First-principles data

Within PET-OMat-S (machine-learned potential), tetragonal PtNi3AuZn3 in #115 (under biaxial strain of -0.8% in the (100) plane) is found to have a V/N of 13.3 A^3/atom.
bcc Fe was studied in DFT-PBE, where its V/N equals 11.5 A^3/atom. Experimentally, it has a volume of 11.64 Å³/atom (10 K, diffraction).